* 1T-tungsten disulphide (#164): rev-vdW-DF2 volume 17.9 Å³ per atom [experiment: WS2 (R3m): volume = 17.74 Å³/atom (diffraction)]
* TaP (tantalum phosphide) (#187): DFT-PBE volume 15.9 Å³ per atom
* ordered KTa0.5Nb0.5O3 (#123): optB88-vdW volume 12.9 Å³ per atom
* BaFI (F-43m): PET-MAD-S 1.6 (machine-learned potential) volume 36.4 Å³ per atom [experiment: BaFI (P4/nmm): volume = 28.74 Å³/atom (diffraction)]
* CoNiSi4 (R-3m): GFN1-xTB (tight binding) volume 14.2 Å³ per atom
* CsCl-type thallium(I) iodide (#221): MS2 volume 36.7 Å³ per atom [experiment: volume = 36.99 Å³/atom (diffraction)]
* In2S3 (indium(III) sulfide) (#9): PET-OMAD-S+D3(BJ) (machine-learned potential) volume 23.4 Å³ per atom [experiment: In2S3 (R-3c): volume = 21.83 Å³/atom (diffraction)]
* KYAg10 (#191), [1-100] axis strained uniaxially by +0.8%: PET-OMAD-S (machine-learned potential) volume 20.3 Å³ per atom
* ordered Ba0.5Sr0.5ZrO3 (#38), (100) plane strained biaxially by +0.8%: DFT-PBE volume 15.1 Å³ per atom
* hcp platinum (#194): AM05 volume 15.0 Å³ per atom [experiment: Pt (Fm-3m): volume = 15.08 Å³/atom (diffraction)]
* CaTiO3 (calcium titanium oxide) (#99): DFT-PBE volume 12.8 Å³ per atom [experiment: CaTiO3 (Pnma): volume = 11.18 Å³/atom (diffraction)]
* WTaS3Se (#156): DFT (LDA) volume 18.2 Å³ per atom
* ordered Ge0.5Si0.5O2 (#46): MACE-MPA-0+D3(BJ) (machine-learned potential) volume 20.7 Å³ per atom
* Ag2CuSn (#11), [001] axis strained uniaxially by +0.5%: DFT-PBE volume 17.8 Å³ per atom
* HfSi2 (hafnium disilicide) (#70): DFT-r2SCAN volume 16.0 Å³ per atom [experiment: HfSi2 (Cmcm): volume = 16.23 Å³/atom (diffraction)]
* stannite Cu2ZnGeSe4 (I-42m), at 4 GPa: PET-OMat-S (machine-learned potential) volume 21.3 Å³ per atom [experiment: Cu2ZnGeSe4 (I-42m) at ambient pressure: volume = 21.73 Å³/atom (diffraction)]
* AgCu3Ni2Sn2 (#6): DFT-r2SCAN volume 14.2 Å³ per atom
* Ba2PbSnO6 (#225): DFT-r2SCAN volume 14.9 Å³ per atom
* wurtzite gallium(III) phosphide (#186), [11-20] axis strained uniaxially by +0.8%: GFN1-xTB (tight binding) volume 22.6 Å³ per atom [experiment: unstrained GaP (F-43m): volume = 20.24 Å³/atom (diffraction)]
* AuCuIn2Sn4 (#164): DFT-PBEsol volume 24.4 Å³ per atom
* MnFe3 (P4/mmm), +1% biaxial strain in the (110) plane: MEAM (force field) volume 12.0 Å³ per atom
* Zr3TiNb2N6 (Pm): PET-OMAD-S (machine-learned potential) volume 11.0 Å³ per atom
* antiperovskite Ca3NBi (Pm-3m): DFT-r2SCAN volume 23.5 Å³ per atom [experiment: volume = 23.36 Å³/atom (diffraction)]
* Hf2TaNb2C5 (#12): DFT-r2SCAN volume 11.6 Å³ per atom
* ordered GeS0.5Se0.5 (#166): rev-vdW-DF2 volume 21.1 Å³ per atom
* RuFe2Pd (P4/mmm), at 2 GPa: DFT-PBEsol (remark: doubtful) volume 12.8 Å³ per atom
* ordered Hf0.25Ti0.75O2 (#10): DFT (LDA) volume 10.6 Å³ per atom
* ordered Ge0.375Si0.625 (#8): DFT-PBEsol volume 20.9 Å³ per atom
* BiSbSeTe2 (#8): PET-OMAD-S+D3(BJ) (machine-learned potential) volume 28.9 Å³ per atom
* PbZnTe2 (P3m1): DFT-PBEsol volume 27.6 Å³ per atom
* CrTi5ZrN7 (#107): DFT-PBEsol volume 9.6 Å³ per atom
* CrMn2GaN (P42/mmc): DFT (LDA) volume 10.2 Å³ per atom